Calculated properties

Formula  Space group  Theory  Remark  Result  measured
VMoCoAgZnSi  P4/nmm  r2SCAN  the magnetic order is undecided  largest local moment 1.41 μB; μ_0M 0.26 T; absolute spin polarisation at the Fermi level 3 %; magnetic energy difference ΔE = E_other − E_FM (lowest-energy other order) 0.0 meV per magnetic atom  -
Ni2IrO5  P-1  HSE06  -  largest local moment 1.66 μB; μ_0M 0.00 T  -
Fe3AlC  R-3m  r2SCAN  -  largest local moment 2.13 μB; μ_0M 0.00 T; absolute spin polarisation at the Fermi level 0.00 %; magnetic energy difference ΔE = E_other − E_FM (lowest-energy other order) -82.3 meV per magnetic atom  -
Li6Nb4Mn5H30  Imm2  r2SCAN  the magnetic order is undecided  largest local moment 0.24 μB; μ_0M 0.04 T; absolute spin polarisation at the Fermi level 87 %; magnetic energy difference ΔE = E_other − E_FM (lowest-energy other order) 1 meV per magnetic atom  -
FeNbO2F4  P2_1  r2SCAN+U+rVV10  -  largest local moment 4.05 μB; μ_0M 0.00 T; magnetic energy difference ΔE = E_other − E_FM (lowest-energy other order) -56 meV per magnetic atom  -
CuOs2O6  P4_2/mnm  r2SCAN+U  -  largest local moment 0.34 μB; μ_0M 0.00 T; absolute spin polarisation at the Fermi level 0.00 %; magnetic energy difference ΔE = E_other − E_FM (lowest-energy other order) -6 meV per magnetic atom  -
Er8Mn7O24  P-1  r2SCAN+U  4f moments left out  largest local moment 3.34 μB; μ_0M 0.68 T; absolute spin polarisation at the Fermi level 100 %; magnetic energy difference ΔE = E_other − E_FM (lowest-energy other order) 14 meV per magnetic atom  -
Cs2MnF5  P4/mmm  r2SCAN+U  -  largest local moment 3.29 μB; μ_0M 0.00 T; magnetic energy difference ΔE = E_other − E_FM (lowest-energy other order) -38 meV per magnetic atom  -
Mg3VN2Se2  Pc  r2SCAN+rVV10  -  largest local moment 0.84 μB; μ_0M 0.00 T; magnetic energy difference ΔE = E_other − E_FM (lowest-energy other order) -18 meV per magnetic atom  -
HfNbSe4  P6_3/mmc  r2SCAN+rVV10  the magnetic order is undecided  largest local moment 0.58 μB; μ_0M 0.07 T; absolute spin polarisation at the Fermi level 70 %; magnetic energy difference ΔE = E_other − E_FM (lowest-energy other order) 0.0 meV per magnetic atom  -
Fe3Zn3As4  Pmc2_1  r2SCAN+rVV10  -  largest local moment 2.92 μB; μ_0M 0.00 T; absolute spin polarisation at the Fermi level 0.00 %  -
Co2GaGe  P-6m2  r2SCAN  -  largest local moment 1.14 μB; μ_0M 0.00 T; absolute spin polarisation at the Fermi level 0.00 %; magnetic energy difference ΔE = E_other − E_FM (lowest-energy other order) -63 meV per magnetic atom  -
MoN2  R3m  r2SCAN  -  largest local moment 0.49 μB; μ_0M 0.00 T; absolute spin polarisation at the Fermi level 0.00 %; magnetic energy difference ΔE = E_other − E_FM (lowest-energy other order) -10 meV per magnetic atom  -
LaCe2H6  Immm  r2SCAN  -  largest local moment 0.92 μB; μ_0M 0.00 T; absolute spin polarisation at the Fermi level 0.00 %; magnetic energy difference ΔE = E_other − E_FM (lowest-energy other order) -16 meV per magnetic atom  -
Sr2ErRuO6 double perovskite  -  r2SCAN  4f moments left out  largest local moment 1.59 μB; μ_0M 0.00 T; magnetic energy difference ΔE = E_other − E_FM (lowest-energy other order) -39 meV per magnetic atom  ordered moment 4.59 μB (powder, for Er, 4.2 K, neutron diffraction)
Y2NiSnSe6  P21/c  r2SCAN+rVV10  -  largest local moment 1.30 μB; μ_0M 0.00 T; magnetic energy difference ΔE = E_other − E_FM (lowest-energy other order) -27 meV per magnetic atom  -
NaCoTaO4  P1  r2SCAN+U  the magnetic order is undecided  largest local moment 2.59 μB; μ_0M 0.15 T; magnetic energy difference ΔE = E_other − E_FM (lowest-energy other order) -37 meV per magnetic atom  -
monoclinic Gd2SiO5  -  r2SCAN  the magnetic order is undecided  largest local moment 6.87 μB; μ_0M 0.00 T; magnetic energy difference ΔE = E_other − E_FM (lowest-energy other order) -2 meV per magnetic atom  -
GeIrO3  P-1  r2SCAN  -  largest local moment 0.21 μB; μ_0M 0.00 T; absolute spin polarisation at the Fermi level 0.00 %; magnetic energy difference ΔE = E_other − E_FM (lowest-energy other order) -5 meV per magnetic atom  -
Co2VO4  Cm  r2SCAN+U  -  largest local moment 2.53 μB; μ_0M 0.63 T; magnetic energy difference ΔE = E_other − E_FM (lowest-energy other order) -22 meV per magnetic atom  Co2VO4 (spinel, Fd-3m): saturation moment per atom 0.03 μB
Sr3Lu2Fe2Nb2As2N6S  I4/mmm  r2SCAN  -  largest local moment 2.82 μB; μ_0M 0.00 T; absolute spin polarisation at the Fermi level 0.00 %; magnetic energy difference ΔE = E_other − E_FM (lowest-energy other order) -339 meV per magnetic atom  -
Cu6Tc5O16  C2  r2SCAN+U+rVV10  the magnetic order is undecided  largest local moment 1.41 μB; μ_0M 0.00 T  -
LiCo5Mn6Si12N24  P1  r2SCAN  -  largest local moment 3.81 μB; magnetic energy difference ΔE = E_other − E_FM (lowest-energy other order) -202 meV per magnetic atom  -
CrMoF7  P1  r2SCAN+U+rVV10  -  largest local moment 2.40 μB; μ_0M 0.00 T; magnetic energy difference ΔE = E_other − E_FM (lowest-energy other order) -5 meV per magnetic atom  -